* Al3In3P4As2 in Cm, #8: HSE06 (remark: doubtful: it includes the strain energy of another functional's geometry) energy of mixing from In3P2As and Al3P2As in the Cm structure 17.06 meV/atom
* Pt4Pd2Si3 in Amm2: PET-OMat-S (machine-learned potential) volume 14.7 Å³/atom
* beta-PdCu (110), d_slab = 10.5 Å: PBE (remark: doubtful: it includes the strain energy of another functional's geometry) surface energy 1.55 J/m2
* 3C-carborundum: MS2 volume 10.4 Å³/atom [experimental value: volume = 10.35 Å³/atom (diffraction)]
* LiAuCuIn in F-43m, (110) surface, 6.6 Å film: PBEsol mean distance to the nearest neighbour 2.632 Å, distance between the film's outermost nuclei 5.579 Å, shortest distance between two atoms 2.564 Å
* Ni2Cu5 in C2/m, #12: PBE density of states within about 0.2 eV of the Fermi level 0.503 states/eV per atom
* Be2Zn in C2/c, #15: PBEsol volume 9.9 Å³/atom
* MgCdCl4, neutral magnesium vacancy in a sheet, 24-atom host supercell: vdW-DF2 electron affinity 8.19 eV
* CoFe in P-6m2, (11-20) surface, 7.3 Å film: PBE calculated band gap 0.00 eV [experimental value: bulk CoFe (phase not stated): band gap = 0 eV (metallic, no gap)]
* hafnium disilicide (HfSi2) in Fddd, #70, (100) surface plane, d_slab = 5.0 Å: PBE work function 3.67 eV [experimental value: HfSi2 (Cmcm): work function = 4.51 eV (298 K)]
* moly disulfide (MoS2), ultrathin sheet: HSE06 calculated band gap 2.44 eV
* ZnCdIn2Al2O8 in Imm2, #44: MACE-MPA-0 (machine-learned potential) shear modulus (Hill average) 61.69 GPa, Young's modulus (Hill average) 162.5 GPa, highest zone-centre vibration of the computed cell 658.8 cm⁻¹, energy of mixing from CdInAlO4 and ZnInAlO4 in the Imma structure 7.975 meV/atom, Poisson's ratio (Hill average) 0.317, longitudinal speed of sound in a polycrystal 6.299 km/s
* InAlN2 in R3m, #160: PBE formation energy -0.52 eV/atom
* Mg2LuB6 in Cmmm: PET-OMAD-S (machine-learned potential) formation energy -0.30 eV/atom
* W4S7Te in Cm: PET-MAD-S 1.6+D3(BJ) (machine-learned potential) (remark: without LO-TO splitting) highest zone-center phonon 411 cm-1
* GeSi7 in Cm, Al substituting for Si (site 4 of 7), 2.38% Al: r2SCAN lattice constant a 12.84 Å, lattice constant b 3.874 Å, lattice constant c 6.713 Å, mean distance from the doped site to its 4 nearest neighbours 2.432 Å, change in volume per atom 0.556 %
* NbWTe2S2, sheet: r2SCAN (remark: doubtful: it includes the strain energy of another functional's geometry) formation energy -0.65 eV/atom
* Pb3ZrTi2O9 in Pmm2, #25, substitutional nitrogen on the oxygen site (site 3 of 6), 1 out of 18: LDA lattice constant a 3.913 Å, lattice constant b 11.66 Å, lattice constant c 4.287 Å, mean distance from the doped site to its nearest neighbour 2.068 Å, change in volume per atom 1.174 %
* NbTiO4 in I-4m2, #119: PBEsol volume 12.1 Å³/atom
* L1₀-ordered AuAg: PBEsol density of states within about 0.2 eV of the Fermi level 0.299 states/eV per atom, mean Fermi velocity 12.10 10⁵ m/s
* MgSiO3 in C2/m, (100) surface, 18.8 Å film: PBE calculated smallest direct gap 4.531 eV [experimental value: bulk MgSiO3 (enstatite, Pbca): band gap = 8.8 eV (300 K, normal-incidence specular reflectance)]
* CdZnSe2 (010) in Pmc21, #26, d_slab = 7.2 Å: HSE06@PBE calculated band gap 2.44 eV [experimental value: bulk CdZnSe2 (alloy, F-43m): band gap = 2.1 eV (experimental value quoted from Adachi's 2009 compilation)]
* InGa2N3 (100) in Cmc21, #36, d_slab = 15.0 Å: PBE mean distance to the nearest neighbour 1.972 Å, distance between the film's outermost nuclei 13.61 Å, shortest distance between two atoms 1.851 Å
* L12 Fe3Ni (111) in Pm-3m, #221, d_slab = 6.0 Å: PBE (remark: doubtful: it includes the strain energy of another functional's geometry) surface energy 2.10 J/m2
* GaAl3O6 in R3, #146, substitutional lead on the aluminum site (site 2 of 3), 1 out of 12: PBEsol+D3(BJ) net spin moment of the cell 0.952 μB, largest spin moment on one atom 0.236 μB
* PdNiSi2 in P21/m, #11: MACE-MPA-0 (machine-learned potential) (remark: without LO-TO splitting) highest zone-center phonon 352 cm-1
* rhombohedral tetraaluminium tricarbide (11-20), d_slab = 6.7 Å: r2SCAN+D3(BJ) ionization potential 4.89 eV
* SnSSe, neutral selenium-on-sulfur antisite defect (site 2 of 3) in a sheet, 27-atom host supercell: PBEsol (remark: doubtful) ionization potential 6.08 eV
* W2SSe3 in P3m1, neutral O interstitial, 24-atom cell, from the pure elements: PBE (remark: doubtful: it includes the strain energy of another functional's geometry) formation energy 0.23 eV
* indium monophosphide (InP), film with its surfaces parallel to the (110) planes, with a thickness of about 10 Å: PBE lattice constant a 3.909 Å, lattice constant b 5.528 Å, mean distance to the nearest neighbour 2.692 Å, height between the outermost atoms 7.746 Å
* Ge5Si7 in P3m1, #156, neutral germanium vacancy (site 1 of 5), 36-site supercell, μ_Si at the Si-rich limit: LDA (remark: doubtful: it includes the strain energy of another functional's geometry) formation energy 2.62 eV
* SnSiO4 in C2221, #20, neutral oxygen self-interstitial, 24-atom host supercell: HSE06@PBE calculated widest gap near the Fermi level 4.406 eV, calculated gap between filled and empty levels 4.406 eV